- NaPd<sub>3</sub>O<sub>4</sub> (Pm-3n, #223): RPBE (remark: doubtful) mean density of states in a window of roughly ±0.4 eV centred on E<sub>F</sub> 0.504 states/eV per atom
- Lu2LaIn5Ga4 (Pmm2), neutral La-on-In antisite (site 5 of 5), 24-atom cell: DFT (PBEsol) mean density of states in a window of roughly ±0.4 eV centred on E<sub>F</sub> 0.473 states/eV per atom
- Ti8Si7Ge (P2/m), neutral Si vacancy (site 3 of 5), 32-atom cell: DFT (PBE) mean density of states in a window of roughly ±0.4 eV centred on E<sub>F</sub> 0.689 states/eV per atom
- NiPt (R-3m): DFT-LDA mean density of states in a window of roughly ±0.4 eV centred on E<sub>F</sub> 1.453 states/eV per atom, spin polarisation of the electronic states near the Fermi level -43.19 %, maximum spin magnetic moment on a single atom 0.701 μB; vs measured: Ni0.5Pt0.5 (alloy, Fm-3m): ordered moment 0.28 μB (for Ni, magnetic diffuse neutron scattering)
- Pt2HgSe3 (P-3m1), Li substituting for Pt (4-fold site), 1 in 12: r2SCAN meta-GGA mean density of states in a window of roughly ±0.4 eV centred on E<sub>F</sub> 0.241 states/eV per atom
- Si<sub>4</sub>GeC (Pm, #6), Ga<sub>Si</sub> (site 7 of 8), 1 out of 24: DFT (PBE) (remark: doubtful) mean density of states in a window of roughly ±0.4 eV centred on E<sub>F</sub> 0.175 states/eV per atom
- CoNi<sub>2</sub>S<sub>4</sub> (Fddd, #70), Al<sub>Co</sub>, 1 out of 4: DFT (PBEsol) mean density of states in a window of roughly ±0.4 eV centred on E<sub>F</sub> 0.549 states/eV per atom
- Si<sub>3</sub>C<sub>2</sub> (R3m, #160): rSCAN mean density of states in a window of roughly ±0.4 eV centred on E<sub>F</sub> 0.139 states/eV per atom
- C15 ZrV<sub>2</sub> (Fd-3m, #227), v<sub>V</sub>[0], 24 atoms per supercell: r2SCAN meta-GGA (remark: doubtful) mean density of states in a window of roughly ±0.4 eV centred on E<sub>F</sub> 1.618 states/eV per atom
- VMo<sub>3</sub>N<sub>4</sub> (P-3m1, #164), Mn<sub>V</sub>, 1 out of 4: DFT (PBEsol) (remark: doubtful) mean density of states in a window of roughly ±0.4 eV centred on E<sub>F</sub> 0.452 states/eV per atom
- BaSc<sub>4</sub>Si<sub>3</sub> (P4/mmm, #123), V<sub>Sc</sub>[0], 32 atoms per supercell: r2SCAN meta-GGA mean density of states in a window of roughly ±0.4 eV centred on E<sub>F</sub> 0.683 states/eV per atom
- Zr<sub>3</sub>Cu<sub>2</sub>Pd<sub>2</sub>Si<sub>2</sub> (Amm2, #38): WC mean density of states in a window of roughly ±0.4 eV centred on E<sub>F</sub> 0.472 states/eV per atom
- PdAgCu2 (P4/mmm), neutral Cu-on-Ag antisite, 32-atom cell: DFT (PBE) mean density of states in a window of roughly ±0.4 eV centred on E<sub>F</sub> 0.310 states/eV per atom
- TiMoCo (Ima2, #46), Pt<sub>Co</sub>, 1 out of 8: r2SCAN meta-GGA mean density of states in a window of roughly ±0.4 eV centred on E<sub>F</sub> 0.972 states/eV per atom
- SiSn (R-3m, #166), Al<sub>Sn</sub>, 12.5% Al-doped: DFT (PBEsol) (remark: doubtful) mean density of states in a window of roughly ±0.4 eV centred on E<sub>F</sub> 0.235 states/eV per atom
- NbTa3O8 (P4/mmm), In substituting for Nb, 1 in 4: DFT (PBE) mean density of states in a window of roughly ±0.4 eV centred on E<sub>F</sub> 0.369 states/eV per atom